Calculated properties

[PBE+U] YFeO3 (Pm-3m): net magnetic moment = 1.0 μB/atom
[MACE-MPA-0 (machine-learned potential)] La2CoNiSe6 (R-3) (remark: without LO-TO splitting): highest zone-center phonon frequency = 167 cm-1
[AM05] Pb2HfTiO6 (Fm-3m): volume = 13 Å³/atom
[PBEsol] TaMo3 (P2/m): calculated band gap = 0.0 eV
[SevenNet-l3i5 (machine-learned potential)] WMo2C3 (P-6m2): lowest optical phonon at the zone centre (negative if imaginary) = 71.25 cm⁻¹
[LDA] GeSi7C7Sn (P3m1), -1% uniaxial strain along [0001]: density of states within about 0.4 eV of the Fermi level = 0.132 states/eV per atom, energy relative to the unstrained cell = 1.581 meV/atom, uniaxial stress, positive in tension = -3.990 GPa
[PET-MAD-S 1.6+D3(BJ) (machine-learned potential)] ZnIn2Se4 (I-4): volume = 27 Å³/atom; vs measured: volume 26.60 Å³/atom (diffraction)
[r²SCAN] BaZrO3 (I4/mcm): calculated band gap = 3.9 eV; vs measured: BaZrO3 (cubic perovskite, Pm-3m): band gap 4.76 eV (UV-visible transmittance)
[WC] cubic CuCr2O4 (remark: doubtful): density of states within about 0.4 eV of the Fermi level = 0.500 states/eV per atom, spin polarisation near the Fermi level = 98.92 %
[PBEsol] double perovskite Sr2MgMoO6 (I4/m), -1.2% uniaxial strain along [100]: calculated band gap = 2.3 eV; vs measured: unstrained Sr2MgMoO6 (I4/m): band gap 2.7 eV (powder, diffuse reflectance)
[SevenNet-l3i5 (machine-learned potential)] Mn3Co2Ni (P4/mmm): shear modulus (Hill average) = 81.25 GPa, Young's modulus (Hill average) = 181.4 GPa, elastic constant C11 = 142.5 GPa, elastic constant C12 = 50.31 GPa, elastic constant C13 = 48.87 GPa, elastic constant C33 = 129.1 GPa
[HSE06@PBE] Lu2Ge2O5 (P-3m1), at 1.5 GPa: calculated smallest direct gap = 1.868 eV
[r²SCAN] IrNiGeSi (Pmc21), +1.2% uniaxial strain along [001]: longest distance from Ge to its first shell of neighbours = 2.788 Å, mean transverse strain = -0.480 %
[PBE+D3(BJ)] GeSSe (P3m1): bulk modulus = 38 GPa
[rev-vdW-DF2] WMoSe3Te (P3m1), +1.6% biaxial strain in the (0001) plane: strain normal to the (0001) plane = -0.739 %
[SevenNet-0 (machine-learned potential)] TiNbCo6 (P4/mmm), +2% uniaxial strain along [001]: energy relative to the unstrained cell = 1.335 meV/atom, uniaxial stress, positive in tension = 1.827 GPa